Simulation summary

SrPtO3 in R-3 | r2SCAN | theoretical energy band gap: 1.76 eV
FeNiAs2 in Pmc21, no spin | r2SCAN | bulk modulus B: 157 GPa
Al3Ni2Lu in P6/mmm | r2SCAN | mean atomic volume: 15.2 Å³/atom
(C4H6ON3)(HSO4) in Cc | r2SCAN+D4 | mean atomic volume: 9.4 Å³/atom [measured: volume = 9.59 Å³/atom (120 K, diffraction)]
GaPt2USi in P4/nmm | r2SCAN | maximum on-site magnetic moment: 2.53 μ_B | spontaneous magnetization: 0.00 T | abs(P(EF)): 0.0 % | ferromagnetic stabilization energy relative to the lowest competing magnetic order: -46 meV per magnetic atom
Bi11Sb in Cm | HSE06 | theoretical energy band gap: 0.00 eV
Bi4Co3MnO12 in P4mm | r2SCAN | E_form: -1.34 eV per atom
U9B2N9 in P3m1 | r2SCAN | E_form: -1.30 eV per atom
AgAs2P2Br in P-1 | r2SCAN | total magnetic moment per atom: 0.00 μB/atom
V3FeO9 in P63/m | r2SCAN+U | mean atomic volume: 18.5 Å³/atom
Co2LiO4 in P2/m | r2SCAN | mean atomic volume: 9.2 Å³/atom
Mn2NiO4Br in P4/nmm | PBE | E_form: -1.15 eV per atom